Computed values

HfS2 in Fd-3m
functional: r2SCAN meta-GGA
VRH Poisson's ratio: 0.225
longitudinal acoustic velocity (polycrystalline average): 4.004 km s⁻¹
polycrystalline shear wave velocity: 2.386 km s⁻¹
Debye temperature from elastic constants: 276.7 K

zinc-blende GaN in F-43m
functional: DFT (PBE)
VRH Poisson's ratio: 0.248
estimated Vickers hardness (empirical correlation): 15.59 GPa
longitudinal acoustic velocity (polycrystalline average): 7.225 km s⁻¹
polycrystalline shear wave velocity: 4.181 km s⁻¹
Debye temperature from elastic constants: 607.5 K
measured: Knoop hardness = 1830 kgf/mm² (zincblende); GaN (P63mc): Poisson's ratio = 0.183 (298 K), longitudinal speed of sound = 7.799 km/s (single crystal, average of measured single-crystal elastic constants), transverse speed of sound = 4.444 km/s (single crystal, average of measured single-crystal elastic constants), Debye temperature = 600 K (298 K)

perovskite KMgF3 in Pm-3m
functional: WC
VRH Poisson's ratio: 0.232
longitudinal acoustic velocity (polycrystalline average): 6.503 km s⁻¹
polycrystalline shear wave velocity: 3.841 km s⁻¹
Debye temperature from elastic constants: 542.5 K
measured: Poisson's ratio = 0.233 (cubic perovskite, 293 K, Hill average of single-crystal elastic constants, ultrasonic pulse), longitudinal speed of sound = 6.683 km/s (perovskite, single crystal, 298 K, Hill average of single-crystal constants, ultrasonic pulse), transverse speed of sound = 3.938 km/s (perovskite, single crystal, 298 K, Hill average of single-crystal constants, ultrasonic pulse), Debye temperature = 557 K (perovskite, single crystal, 298 K, from elastic constants, from Hill average velocities, ultrasonic pulse)

rock-salt YSb, at the lattice parameters of YBi
functional: DFT (PBE)
VRH Poisson's ratio: 0.226
longitudinal acoustic velocity (polycrystalline average): 4.002 km s⁻¹
polycrystalline shear wave velocity: 2.382 km s⁻¹
Debye temperature from elastic constants: 248.2 K